DFT results

| crystal | space group | case | expt. | theory | remark | result |
|---|---|---|---|---|---|---|
| orthorhombic Sc<sub>6</sub>InN<sub>7</sub> | Immm | - | - | LDA | - | volume 11 Å³/atom |
| hexagonal W<sub>3</sub>MoTe<sub>8</sub> | P-6m2 | - | - | rVV10 | doubtful | mean electron effective mass 0.51 m_e |
| orthorhombic EuIn<sub>2</sub>IrSn<sub>2</sub> | Cmcm | - | - | PBE+U | - | volume 25 Å³/atom |
| rhombohedral Cs<sub>2</sub>LiInCl<sub>6</sub> | R-3m | - | volume 28.02 Å³/atom (diffraction) | PET-OMAD-S+D3(BJ) (machine-learned potential) | - | volume 26 Å³/atom |
| tetragonal Sr<sub>2</sub>RuNbO<sub>6</sub> | P4/mmm | at p = 1.5 GPa | - | PBEsol | - | lattice constant a 5.577 Å; lattice constant c 3.963 Å; density 6.266 g/cm³; mean distance to the nearest neighbour 2.127 Å; shortest distance from Sr to its first shell of neighbours 2.789 Å; longest distance from Sr to its first shell of neighbours 2.796 Å |
| cubic La<sub>3</sub>Pd<sub>3</sub>As<sub>4</sub> | I-43d | - | - | PBEsol | - | volume 22 Å³/atom |
| PdS2 | - | sheet | - | GLLB-SC | - | calculated smallest direct gap 2.454 eV |
| tetragonal magnesium antimonate | P-42<sub>1</sub>m | - | - | r2SCAN | doubtful | hole mass (harmonic mean over directions) 5.617 m_e |
| CdMnCl4 | - | sheet, +2.4% biaxial strain in its plane | - | PW91 | - | electron affinity 4.5 eV |
| hexagonal HfV | P-6m2 | at p = 20 GPa | - | PBEsol | - | density of states within about 0.2 eV of the Fermi level 1.708 states/eV per atom; mean Fermi velocity 2.335 10⁵ m/s; largest spin moment on one atom 0.000 μB |
| AlGaP2 | P3m1 | +2% biaxial strain in the (0001) plane | - | PBE | - | volume 22 Å³/atom |
| cubic lanthanum hexaboride | Pm-3m | at p = 8 GPa | LaB6 (Pm-3m) at ambient pressure: volume 10.26 Å³/atom (diffraction) | r2SCAN | - | volume 10 Å³/atom |
| tetragonal GeZnO<sub>2</sub> | P4/nmm | - | - | rev-vdW-DF2 | - | volume 15 Å³/atom |
| trigonal Ga<sub>3</sub>B<sub>3</sub>N<sub>4</sub>P<sub>2</sub> | P3m1 | - | - | rev-vdW-DF2 | - | density 4.145 g/cm³; mean distance to the nearest neighbour 1.885 Å; lattice constant a 2.830 Å; lattice constant c 20.77 Å; mean distance from the Ga site to its first shell of neighbours 1.900 Å |
| tetragonal Sr<sub>2</sub>TiRuO<sub>6</sub> | I4/m | - | - | optB88-vdW | - | calculated band gap 0.0 eV |
| iridium | - | (111) in-plane biaxial strain of +1.5%, no out-of-plane cell relaxation | unstrained Ir (fcc, Fm-3m): band gap 0 eV (a metal, no gap) | LDA | - | calculated band gap 0.0 eV |
| orthorhombic Fe<sub>4</sub>Se<sub>3</sub>Te | Pmm2 | biaxially strained by +2% in the (001) plane | - | PBEsol | - | volume 16 Å³/atom |
| orthorhombic Co<sub>4</sub>NiSi<sub>10</sub> | Immm | biaxially strained by +0.8% in the (001) plane | - | MACE-MPA-0 (machine-learned potential) | - | energy relative to the unstrained cell 1.716 meV/atom; mean in-plane stress, positive in tension 2.576 GPa |
| tetragonal Ge<sub>2</sub>ZrTiO<sub>6</sub> | P4mm | - | - | PBEsol | - | density 4.871 g/cm³; mean distance to the nearest neighbour 1.946 Å; lattice constant a 5.420 Å; lattice constant c 4.414 Å; shortest distance from Ti to another atom 1.707 Å |
| trigonal TaPb<sub>2</sub>CGe<sub>2</sub> | P3m1 | - | - | PET-OMAD-S (machine-learned potential) | doubtful: it relaxed to a cell whose proportions differ from the given one's by over 8%; without LO-TO splitting | highest zone-center phonon frequency 499 cm-1 |
| tetragonal hafnium oxide | P4<sub>2</sub>/nmc | - | - | PBE | doubtful | mean distance to the nearest neighbour 2.064 Å; shortest distance from Hf to another atom 2.064 Å |
| tetragonal HfZr<sub>2</sub>TiO<sub>8</sub> | P-42m | -0.75% uniaxial deformation along [001] | - | SevenNet-l3i5 (machine-learned potential) | - | energy relative to the unstrained cell 0.544 meV/atom; uniaxial stress, positive in tension -2.086 GPa |
| trigonal ScVBr<sub>6</sub> | P-31m | - | - | r2SCAN | - | density of states within about 0.2 eV of the Fermi level 0.671 states/eV per atom; spin polarisation near the Fermi level 100 %; largest spin moment on one atom 1.821 μB |
| Zn5Sn | R32 | at 10 GPa | - | PBE | - | volume 16 Å³/atom |
| monoclinic GaAlNAs | Cm | Cm configuration, 58% heteroatomic pairs | - | PBEsol | - | volume 16 Å³/atom |
| alpha-cesium tin bromide | - | - | - | r2SCAN | - | volume 40 Å³/atom |
| monoclinic Cr<sub>3</sub>WMo<sub>2</sub>N<sub>6</sub> | Cm | - | - | SevenNet-l3i5 (machine-learned potential) | - | shear modulus (Hill average) 125.5 GPa; Young's modulus (Hill average) 325.5 GPa |
| epsilon-InSe | P-6m2 | +3% biaxial strain in the (0001) plane, other dimensions held | - | PBE+D4 | - | energy relative to the unstrained cell 12.81 meV/atom; mean in-plane stress, positive in tension 2.182 GPa |
| orthorhombic PtSb<sub>4</sub> | Ccce | - | - | PBEsol | - | density of states within about 0.4 eV of the Fermi level 0.553 states/eV per atom |
| HfPtS<sub>2</sub>Te<sub>2</sub> | - | isolated sheet, uniaxially strained in-plane by +3%, normal to a shortest lattice vector | - | PET-MAD-S 1.6 (machine-learned potential) | - | energy relative to the unstrained cell 4.340 meV/atom; uniaxial stress, positive in tension 1.184 N/m |
| ScAlN2 | P-3m1 | - | - | LDA | doubtful: it includes the strain energy of another functional's geometry | formation energy -2.0 eV/atom |
| tantalum disulfide | - | isolated sheet, constrained to the TaSe<sub>2</sub> lattice | - | PBE | - | work function 6.0 eV |